DFT results

compound, symmetry, case, experimental value, theory, remark, result
orthorhombic Al2Cu, "Immm, no. 71", -, Al2Cu (I4/mcm): volume 14.96 Å³/atom (diffraction), DFT (PBEsol), -, volume 14.5 Å³ per atom
Ga2B4N3P3, Cm, -, -, DFT (PBEsol), -, density of states within about 0.4 eV of the Fermi level 0.090 states/eV per atom
WZrS4, -, "free-standing 2D crystal, on the lattice of WMoS4", -, HSE06 hybrid DFT, -, calculated band gap 0.00 eV
PbSnSSe, Amm2, -3% uniaxial strain along [100], -, rev-vdW-DF2, doubtful: the result may have an error that comes from the set-up or the analysis, mean electron mass 0.21 electron masses
rhombohedral V2Mo2O11, "R-3m, no. 166", -, -, PBE+D3(BJ), -, volume 14.1 Å³ per atom
rhombohedral BaAg2Ga, "R-3m, no. 166", -, -, DFT (PBEsol), -, lattice constant a 4.571 Å; lattice constant c 17.07 Å; density 6.818 g/cm³; mean distance to the nearest neighbour 2.847 Å
tetragonal Si5C3Ge2, "I-4m2, no. 119", -, -, MACE-MPA-0 (machine-learned potential), doubtful: it relaxed to a cell whose proportions differ from the given one's by over 8%, volume 14.0 Å³ per atom
tetragonal GdRu4B4, "P42/n, no. 86", -, -, PBE+U, -, energy of formation -0.46 eV per atom
Cu2InAl3, Fmm2, +2.25% shear strain between [001] and [010], -, DFT-LDA, -, density of states within about 0.2 eV of the Fermi level 0.348 states/eV per atom
trigonal ScGa2AlN4, "P3m1, no. 156", -, -, PET-OMAD-S (machine-learned potential), -, shear modulus (Hill average) 78.26 GPa; Young's modulus (Hill average) 203.9 GPa; elastic constant C11 291.6 GPa; elastic constant C12 121.5 GPa; elastic constant C13 105.4 GPa; elastic constant C33 302.3 GPa
zinc blende ZnSe, "F-43m, no. 216", "+3.6% biaxial strain in the (001) plane, other dimensions held", "unstrained ZnSe (F-43m): refractive index 2.4 (at 2500 nm); unstrained ZnSe (zincblende, F-43m): electronic permittivity 6.1", DFT (PBEsol), doubtful, mean electronic relative permittivity 7.863; long-wavelength refractive index (mean over directions) 2.804
hexagonal titanium nitride, "P63/mmc, no. 194", -, TiN (Fm-3m): formation enthalpy -334 kJ/mol, MACE-MPA-0 (machine-learned potential), -, energy of formation -1.51 eV per atom
K2LaScTe4, C2/m, -, -, DFT (PBE), -, lowest optical phonon at the zone centre (negative if imaginary) 58.36 cm⁻¹
cubic silica, "Fd-3m, no. 227", -1.2% uniaxial strain along [111], "unstrained SiO2 (hexagonal, P3121): band gap 8.9 eV (direct)", DFT (PBEsol), -, calculated band gap 5.48 eV
cubic sodium niobate, "Pm-3m, no. 221", -, "NaNbO3 (Pbcm): smallest direct gap 4.45 eV (295 K, spectroscopic ellipsometry)", DFT (PBE), -, calculated smallest direct gap 2.330 eV
trigonal TiW2MoS8, "P3m1, no. 156", -1.5% uniaxial strain along [11-20], -, optB88-vdW, -, "energy relative to the unstrained cell 2.573 meV/atom; uniaxial stress, positive in tension -3.067 GPa"
Cd2ZnTe3, Imm2, -2% biaxial strain in the (010) plane, -, PW91, -, hole mass (harmonic mean over directions) 0.176 m_e
orthorhombic GeSi3O8, "Cmmm, no. 65", +1.5% biaxial strain in the (001) plane, -, HSE06@PBE, -, calculated smallest direct gap 5.735 eV
monoclinic LuInO3, "C2/m, no. 12", -, -, HSE06@PBE, -, calculated band gap 4.15 eV
orthorhombic W3MoSe8, "Pmm2, no. 25", +3% uniaxial strain along [010], -, GFN1-xTB (tight binding), -, "energy relative to the unstrained cell 3.365 meV/atom; uniaxial stress, positive in tension 1.709 GPa"
trigonal CoIr2, "P-3m1, no. 164", -, -, r2SCAN meta-GGA, -, net moment 0.61 μB per atom
cubic perovskite BaMoO3, -, +2% biaxial strain in the (110) plane, -, MACE-MPA-0 (machine-learned potential), without LO-TO splitting, top optical phonon 430 cm⁻¹
hexagonal In2MnFeO6, "P-6m2, no. 187", -, -, DFT-LDA, -, largest spin moment on one atom 4.072 μB
orthorhombic La2Se2HI, "Pmm2, no. 25", "+2% biaxial strain in the (100) plane, other dimensions held", -, optB88-vdW, -, calculated band gap 0.22 eV
GeSi3, R3m, +1.5% biaxial strain in the (0001) plane, -, GW (G0W0 from PBE), -, calculated smallest direct gap 1.270 eV
W2ReMoO8, -, "free-standing 2D crystal, +0.75% biaxial strain in its plane", -, DFT-LDA, -, density of states within about 0.2 eV of the Fermi level 0.297 states/eV per atom
trigonal B2NP, "P-3m1, no. 164", -, -, rev-vdW-DF2, -, lattice constant a 2.639 Å; lattice constant c 5.190 Å; density 3.533 g/cm³; mean distance to the nearest neighbour 1.929 Å
NdCr4C, Cmmm, -, -, DFT (PBE), -, volume 13.7 Å³ per atom
Fe2Co3Pt3, P-4m2, +1.2% uniaxial strain along [001], -, DFT (PBE), -, lattice constant a 3.726 Å; lattice constant c 7.577 Å; density 13.79 g/cm³; mean distance to the nearest neighbour 2.610 Å; shortest distance from Co to its first shell of neighbours 2.600 Å; longest distance from Co to its first shell of neighbours 2.710 Å
wurtzite copper(I) chloride, -, -1.6% uniaxial strain along [1-100], "unstrained CuCl (zinc blende, F-43m): electron mass 0.42 m_e", RPBE, -, mean electron mass 0.25 electron masses
SnSi2O6, C2, -, -, PBE0@PBE, -, calculated smallest direct gap 6.037 eV
rhombohedral In5P2Sb3, "R3m, no. 160", -1.5% biaxial strain in the (11-20) plane, -, DFT-LDA, -, calculated band gap 0.00 eV